Calculated properties

| Compound | Symmetry | Case | lab value | Theory | Result |
|---|---|---|---|---|---|
| Na | Im-3m | started as bcc | density 0.97 g/cm³ (β, bcc, 293 K) | PBEsol | calculated density 1.076 g cm⁻³ |
| C15 Zn$_{2}$Hf | - | - | a = 7.32 Å (experimental value quoted from Drašner and Blažina) | PBEsol | calculated density 10.86 g cm⁻³; average nearest-neighbor distance 2.704 angstrom; a 7.232 angstrom; ⟨d⟩ from the Hf site to its 16 NNs 3.032 angstrom |
| WNbSi4 | P4/mmm | - | - | PBEsol | calculated density 7.757 g cm⁻³; average nearest-neighbor distance 2.635 angstrom; a 3.225 angstrom; length of lattice vector c 8.010 angstrom; ⟨d⟩ from the Nb site to its 10 NNs 2.665 angstrom |
| TiSiC$_{2}$ | R3m, #160 | - | - | r2SCAN | calculated density 3.316 g cm⁻³; average nearest-neighbor distance 1.760 angstrom; a 3.160 angstrom; length of lattice vector c 17.37 angstrom; ⟨d⟩ from the Ti site to its 3 NNs 2.010 angstrom |
| Pt$_{3}$Ir | Pm$\bar{3}$m, #221 | - | - | PBEsol | calculated density 21.90 g cm⁻³; average nearest-neighbor distance 2.752 angstrom; a 3.892 angstrom; avg. distance from Pt to its 12 NNs 2.752 angstrom; avg. distance from Ir to its 12 NNs 2.752 angstrom |
| fluorite-type ScH$_{2}$ | - | - | density 2.851 g/cm³ (CaF2 type, 298 K), a = 4.783 Å (298 K, X-ray powder diffraction) | PBEsol | calculated density 2.951 g cm⁻³; average nearest-neighbor distance 2.047 angstrom; a 4.728 angstrom; ⟨d⟩ from the Sc site to its 8 NNs 2.047 angstrom |
| hexagonal diamond Si | - | - | a = 3.8, c = 6.28 Å (δ-Si, α-La type, decompressed from β-Si); Si (phase not stated): density 2.33 g/cm³ (p+ diffused layer) | r2SCAN | calculated density 2.318 g cm⁻³; average nearest-neighbor distance 2.351 angstrom; a 3.829 angstrom; length of lattice vector c 6.336 angstrom; smallest separation between any silicon atom and another atom 2.351 angstrom |
| WTa$_{2}$CN$_{2}$ | P3m1, #156 | - | - | PBEsol | calculated density 15.36 g cm⁻³; average nearest-neighbor distance 2.190 angstrom; a 2.917 angstrom; length of lattice vector c 8.589 angstrom; ⟨d⟩ from the W site to its 6 NNs 2.174 angstrom |
| Fe$_{4}$VNb$_{3}$Sb$_{4}$ | P$\bar{4}$3m, #215 | - | - | PBEsol | calculated density 8.617 g cm⁻³; average nearest-neighbor distance 2.525 angstrom; a 5.852 angstrom; avg. distance from Nb to its 4 NNs 2.543 angstrom; avg. distance from V to its 4 NNs 2.508 angstrom |
| antiperovskite CdNi$_{3}$C | Pm$\bar{3}$m, #221 | - | a = 3.844 Å (cubic anti-perovskite) | PBEsol | calculated density 9.048 g cm⁻³; average nearest-neighbor distance 2.061 angstrom; a 3.806 angstrom; ⟨d⟩ from the C site to its 6 NNs 1.903 angstrom |
| face-centered tetragonal In | - | - | density 7.3 g/cm³ (face-centred tetragonal, 293 K) | PBEsol | calculated density 7.457 g cm⁻³; average nearest-neighbor distance 3.280 angstrom |
| Pb$_{3}$YS$_{4}$ | Pm$\bar{3}$m, #221 | - | - | PBEsol | calculated density 7.083 g cm⁻³; average nearest-neighbor distance 2.908 angstrom; a 5.815 angstrom; avg. distance from Y to its 6 NNs 2.908 angstrom; avg. distance from Pb to its 6 NNs 2.908 angstrom |
| PtZrGe | F$\bar{4}$3m, #216 | under uniaxial strain of -3% in the [110] direction | - | PBEsol | calculated density 10.44 g cm⁻³; average nearest-neighbor distance 2.629 angstrom; shortest Ge–X distance (X in the first shell) 2.625 angstrom; distance from germanium to the furthest atom in its first coordination sphere 2.670 angstrom; strain averaged over the two transverse directions 1.010 % |
| LiNa$_{7}$Se$_{4}$ | P$\bar{4}$3m, #215 | - | - | PBEsol | calculated density 2.681 g cm⁻³; average nearest-neighbor distance 2.869 angstrom; a 6.692 angstrom; avg. distance from Li to its 4 NNs 2.811 angstrom; avg. distance from Na to its 4 NNs 2.911 angstrom |
| half-Heusler GaLiSi | - | - | a = 6.091 Å (diffraction) | PBEsol | calculated density 3.492 g cm⁻³; average nearest-neighbor distance 2.529 angstrom; a 5.841 angstrom; ⟨d⟩ from the Ga site to its 4 NNs 2.529 angstrom |
| wurtzite CdS | P6$_{3}$mc, #186 | - | density 4.82 g/cm³ (greenockite, hexagonal), a = 4.136, c = 6.714 Å | PBEsol | calculated density 4.833 g cm⁻³; average nearest-neighbor distance 2.525 angstrom; a 4.130 angstrom; length of lattice vector c 6.720 angstrom; ⟨d⟩ from the Cd site to its 4 NNs 2.526 angstrom |